DFT results

We ran PET-OMat-S (machine-learned potential) on Al2SbAs in R3m and found that its Voigt–Reuss–Hill shear modulus is 32.03 GPa, its Young's modulus (Voigt–Reuss–Hill average) is 80.85 GPa, its C11 is 103.7 GPa, its C12 is 34.56 GPa, its C13 is 29.88 GPa and its C33 is 114.4 GPa.
When NiCuZn2 in Pmmm is calculated with PET-OMat-S (machine-learned potential), the Voigt–Reuss–Hill shear modulus is 41.10 GPa, the Young's modulus (Voigt–Reuss–Hill average) is 111.5 GPa, the VRH Poisson's ratio is 0.356, the longitudinal sound velocity v_l (polycrystalline) is 4.670 km s⁻¹, the speed of sound (shear waves, polycrystal) is 2.209 km s⁻¹ and the Debye temperature derived from elastic moduli is 319.1 K.
We ran PET-OMAD-S+D3(BJ) (machine-learned potential) on ZnSiN2 in R3m and found that its Voigt–Reuss–Hill shear modulus is 96.17 GPa, its Young's modulus (Voigt–Reuss–Hill average) is 247.1 GPa, its C11 is 346.4 GPa, its C12 is 116.7 GPa, its C13 is 102.2 GPa and its C33 is 387.6 GPa.
We ran PET-OMAD-S (machine-learned potential) on Hf5Zr3N8 in Cm and found that its Voigt–Reuss–Hill shear modulus is 146.0 GPa, its Young's modulus (Voigt–Reuss–Hill average) is 368.4 GPa, its VRH Poisson's ratio is 0.261, its longitudinal sound velocity v_l (polycrystalline) is 6.265 km s⁻¹, its speed of sound (shear waves, polycrystal) is 3.562 km s⁻¹ and its Debye temperature derived from elastic moduli is 521.9 K.
When CaFeCoP2 in I-4m2 is calculated with PET-OMat-S (machine-learned potential), the Voigt–Reuss–Hill shear modulus is 58.90 GPa, the Young's modulus (Voigt–Reuss–Hill average) is 137.5 GPa, the C11 is 244.8 GPa, the C12 is 66.73 GPa, the C13 is 50.58 GPa and the C33 is 41.97 GPa.
We ran SevenNet-l3i5+D3(BJ) (machine-learned potential) on Al4As3Sb in Cm and found that its Voigt–Reuss–Hill shear modulus is 27.62 GPa and its Young's modulus (Voigt–Reuss–Hill average) is 72.35 GPa.
We ran PET-OMat-S (machine-learned potential) on TaMoN2 in P-6m2 and found that its Voigt–Reuss–Hill shear modulus is 183.4 GPa, its Young's modulus (Voigt–Reuss–Hill average) is 469.0 GPa, its C11 is 600.9 GPa, its C12 is 211.8 GPa, its C13 is 221.8 GPa and its C33 is 673.2 GPa.
When LiBiO3 (lithium bismuthate) in R3c is calculated with MACE-MPA-0 (machine-learned potential), the Voigt–Reuss–Hill shear modulus is 50.31 GPa, the Young's modulus (Voigt–Reuss–Hill average) is 124.9 GPa, the C11 is 143.3 GPa, the C12 is 41.22 GPa, the C13 is 50.01 GPa and the C33 is 155.3 GPa.
We ran PET-OMat-S+D3(BJ) (machine-learned potential) on InS (indium(II) sulfide) in P-6m2 (on the lattice of InSe) and found that its Voigt–Reuss–Hill shear modulus is 10.88 GPa, its Young's modulus (Voigt–Reuss–Hill average) is 25.81 GPa, its C11 is 54.29 GPa, its C12 is 13.69 GPa, its C13 is 3.35 GPa and its C33 is 11.20 GPa.
We ran SevenNet-0 (machine-learned potential) on Sc4IrCuAl2 in R-3m and found that its Voigt–Reuss–Hill shear modulus is 23.94 GPa, its Young's modulus (Voigt–Reuss–Hill average) is 66.08 GPa, its C11 is 129.0 GPa, its C12 is 76.40 GPa, its C13 is 71.03 GPa and its C33 is 132.8 GPa.
In the lab, GaP (F-43m) shows a shear modulus of 55.3 GPa (isotropic average of measured elastic constants) and a Young's modulus of 139 GPa (polycrystal, 298 K). When GaP in P-6m2 is calculated with rev-vdW-DF2, the Voigt–Reuss–Hill shear modulus is 22.71 GPa, the Young's modulus (Voigt–Reuss–Hill average) is 57.61 GPa, the C11 is 188.5 GPa, the C12 is 84.41 GPa and the C13 is 8.64 GPa.
When GaN (F-43m) is measured, the Knoop hardness is 1830 kgf/mm² (zincblende). When GaN (F-43m) is measured, the Young's modulus is 293 GPa (film, Berkovich nanoindentation). When GaN (P63mc) is measured, the shear modulus is 120 GPa (isotropic average), the Poisson's ratio is 0.18 (single crystal, 298 K) and the longitudinal speed of sound is 7.799 km/s (single crystal, average of measured single-crystal elastic constants). When β-gallium(III) nitride is calculated with GFN1-xTB (tight binding), the Voigt–Reuss–Hill shear modulus is 54.39 GPa, the Young's modulus (Voigt–Reuss–Hill average) is 137.4 GPa, the energy relative to wurtzite is -10.86 meV atom⁻¹, the VRH Poisson's ratio is 0.264, the Vickers hardness (empirical model) is 8.212 GPa and the longitudinal sound velocity v_l (polycrystalline) is 5.610 km s⁻¹.
We ran PET-OMat-S (machine-learned potential) on TiPd5 in F-43m and found that its Voigt–Reuss–Hill shear modulus is 55.23 GPa, its Young's modulus (Voigt–Reuss–Hill average) is 148.2 GPa, its C11 is 218.2 GPa, its C12 is 124.5 GPa and its C44 is 61.67 GPa.
When CdZnW2O8 in P2 is calculated with SevenNet-l3i5 (machine-learned potential), the Voigt–Reuss–Hill shear modulus is 34.00 GPa, the Young's modulus (Voigt–Reuss–Hill average) is 92.73 GPa, the VRH Poisson's ratio is 0.364, the longitudinal sound velocity v_l (polycrystalline) is 4.606 km s⁻¹, the speed of sound (shear waves, polycrystal) is 2.131 km s⁻¹ and the Debye temperature derived from elastic moduli is 308.3 K.
We ran Stillinger-Weber (force field) on Cd3Zn3SSe5 in P3m1 and found that its Voigt–Reuss–Hill shear modulus is 32.42 GPa, its Young's modulus (Voigt–Reuss–Hill average) is 82.97 GPa, its C11 is 114.7 GPa, its C12 is 43.09 GPa, its C13 is 36.19 GPa and its C33 is 105.5 GPa.
We ran PET-OMAD-S (machine-learned potential) on CdMg4S5 in R3m and found that its Voigt–Reuss–Hill shear modulus is 16.82 GPa, its Young's modulus (Voigt–Reuss–Hill average) is 45.90 GPa, its C11 is 80.41 GPa, its C12 is 48.69 GPa, its C13 is 41.18 GPa and its C33 is 86.09 GPa.
When Mg3O2Se in P-3m1 is calculated with PBE, the Voigt–Reuss–Hill shear modulus is 46.27 GPa, the Young's modulus (Voigt–Reuss–Hill average) is 120.5 GPa, the C11 is 165.8 GPa, the C12 is 88.87 GPa, the C13 is 51.51 GPa and the C33 is 198.8 GPa.
When SnSi7C8 in R3m is calculated with PET-MAD-S 1.6 (machine-learned potential), the Voigt–Reuss–Hill shear modulus is 154.9 GPa, the Young's modulus (Voigt–Reuss–Hill average) is 367.6 GPa, the C11 is 432.4 GPa, the C12 is 88.69 GPa, the C13 is 57.91 GPa and the C33 is 486.2 GPa.
Measurements on ScN (Fm-3m) find a Debye temperature of 721 K. We ran PET-MAD-S 1.6+D3(BJ) (machine-learned potential) on layered hexagonal scandium mononitride and found that its Voigt–Reuss–Hill shear modulus is 67.20 GPa, its Young's modulus (Voigt–Reuss–Hill average) is 176.9 GPa, its VRH Poisson's ratio is 0.316, its longitudinal sound velocity v_l (polycrystalline) is 8.194 km s⁻¹, its speed of sound (shear waves, polycrystal) is 4.250 km s⁻¹ and its Debye temperature derived from elastic moduli is 599.9 K.
Experimentally, BP (F-43m) has a shear modulus of 136 GPa, a Young's modulus of 324 GPa, a C11 of 354 GPa (single crystal, picosecond interferometry at room temperature), a C12 of 100 GPa (293 K), a C44 of 160 GPa (293 K) and a Poisson's ratio of 0.19. When c-boron monophosphide is calculated with PET-OMAD-S (machine-learned potential), the Voigt–Reuss–Hill shear modulus is 133.7 GPa, the Young's modulus (Voigt–Reuss–Hill average) is 313.4 GPa, the C11 is 300.2 GPa, the C12 is 89.26 GPa, the C44 is 156.6 GPa and the VRH Poisson's ratio is 0.173.
When V4MoN5 in R-3m is calculated with MACE-MPA-0 (machine-learned potential), the Voigt–Reuss–Hill shear modulus is 82.64 GPa, the Young's modulus (Voigt–Reuss–Hill average) is 225.0 GPa, the C11 is 387.3 GPa, the C12 is 207.0 GPa, the C13 is 227.7 GPa and the C33 is 339.7 GPa.
We ran SevenNet-0 (machine-learned potential) on SnSiO4 in P21 and found that its Voigt–Reuss–Hill shear modulus is 15.21 GPa and its Young's modulus (Voigt–Reuss–Hill average) is 31.81 GPa.
We ran PET-MAD-S 1.6 (machine-learned potential) on AuInS2 in P3m1 and found that its Voigt–Reuss–Hill shear modulus is 9.57 GPa, its Young's modulus (Voigt–Reuss–Hill average) is 26.93 GPa, its C11 is 92.73 GPa, its C12 is 71.24 GPa, its C13 is 15.53 GPa and its C33 is 69.00 GPa.
When Mo2F5 in C2/c is calculated with PET-OMat-S (machine-learned potential) (remark: not the ground state; doubtful: it relaxed to a cell whose proportions differ from the given one's by over 8%), the Voigt–Reuss–Hill shear modulus is 14.51 GPa, the Young's modulus (Voigt–Reuss–Hill average) is 36.37 GPa, the VRH Poisson's ratio is 0.254, the longitudinal sound velocity v_l (polycrystalline) is 3.307 km s⁻¹, the speed of sound (shear waves, polycrystal) is 1.900 km s⁻¹ and the Debye temperature derived from elastic moduli is 244.7 K.
When AlW7 in P2/m is calculated with PET-MAD-S 1.6 (machine-learned potential), the Voigt–Reuss–Hill shear modulus is 121.2 GPa, the Young's modulus (Voigt–Reuss–Hill average) is 308.4 GPa, the VRH Poisson's ratio is 0.272, the longitudinal sound velocity v_l (polycrystalline) is 4.733 km s⁻¹, the speed of sound (shear waves, polycrystal) is 2.647 km s⁻¹ and the Debye temperature derived from elastic moduli is 349.9 K.
We ran MACE-MPA-0 (machine-learned potential) on NaPdGa6 in P4/mmm and found that its Voigt–Reuss–Hill shear modulus is 15.95 GPa, its Young's modulus (Voigt–Reuss–Hill average) is 43.22 GPa, its C11 is 68.99 GPa, its C12 is 28.35 GPa, its C13 is 44.15 GPa and its C33 is 89.87 GPa.
When RuGe in Pm-3m is calculated with LDA, the Voigt–Reuss–Hill shear modulus is 84.45 GPa, the Young's modulus (Voigt–Reuss–Hill average) is 227.8 GPa, the C11 is 458.3 GPa, the C12 is 147.9 GPa, the C44 is 54.80 GPa and the VRH Poisson's ratio is 0.349.
When InGaAs2 in P3m1 is calculated with PBE (remark: doubtful), the Voigt–Reuss–Hill shear modulus is 27.46 GPa, the Young's modulus (Voigt–Reuss–Hill average) is 69.72 GPa, the C11 is 85.81 GPa, the C12 is 37.40 GPa, the C13 is 23.37 GPa and the C33 is 115.0 GPa.
We ran MACE-MPA-0 (machine-learned potential) on SnWS4 in Imma and found that its Voigt–Reuss–Hill shear modulus is 23.01 GPa and its Young's modulus (Voigt–Reuss–Hill average) is 56.99 GPa.
When Rb2ThF6 in P-62m is calculated with r2SCAN, the Voigt–Reuss–Hill shear modulus is 20.43 GPa, the Young's modulus (Voigt–Reuss–Hill average) is 53.60 GPa, the C11 is 70.71 GPa, the C12 is 36.57 GPa and the C13 is 23.31 GPa.
When Pb2AlTaO6 in P4/mmm is calculated with MACE-MPA-0 (machine-learned potential), the Voigt–Reuss–Hill shear modulus is 96.08 GPa, the Young's modulus (Voigt–Reuss–Hill average) is 242.5 GPa, the C11 is 304.3 GPa, the C12 is 106.0 GPa, the C13 is 115.6 GPa and the C33 is 249.5 GPa.
We ran MACE-MPA-0 (machine-learned potential) on BaPbZr2O6 in Pmm2 and found that its Voigt–Reuss–Hill shear modulus is 64.71 GPa, its Young's modulus (Voigt–Reuss–Hill average) is 167.8 GPa, its VRH Poisson's ratio is 0.296, its longitudinal sound velocity v_l (polycrystalline) is 5.758 km s⁻¹, its speed of sound (shear waves, polycrystal) is 3.098 km s⁻¹ and its Debye temperature derived from elastic moduli is 414.4 K.